{"formula": "Ag(C4H4N2)(NO2)", "sg": "C2/c", "xc": "r2SCAN+rVV10", "second-order elastic constant C11 [GPa]": 31.5, "second-order elastic constant C12 [GPa]": 28.2, "second-order elastic constant C13 [GPa]": 19.6, "second-order elastic constant C22 [GPa]": 43.3, "second-order elastic constant C23 [GPa]": 15.5, "second-order elastic constant C33 [GPa]": 30.5}
{"formula": "orthorhombic gallium tantalate (GaTaO4)", "sg": "Pnc2, no. 30", "xc": "DFT-r2SCAN", "energy offset between the first and second valence bands [eV]": 0.19}
{"formula": "orthorhombic Na2TlLaF8", "sg": "Pmmm, no. 47", "xc": "DFT-r2SCAN", "energy offset between the first and second valence bands [eV]": 0.00}
{"formula": "hexagonal CaAgBi", "sg": "P6_3/mmc, no. 194", "xc": "r2SCAN+rVV10", "remark": "metallic, and in good metals electrons carry most of the heat", "bulk/shear modulus ratio": 2.09, "longitudinal sound velocity [km/s]": 3.20, "speed of sound (transverse waves) [km/s]": 1.73, "average acoustic velocity [km/s]": 1.93, "Debye temp. [K]": 192, "κ_ph,min [W m⁻¹ K⁻¹]": 0.41, "experimental value": "CaAgBi (P63mc): Debye temperature = 185 K (single crystal, calorimetric, low-temperature Cp/T fit with T^3 and T^5 terms)"}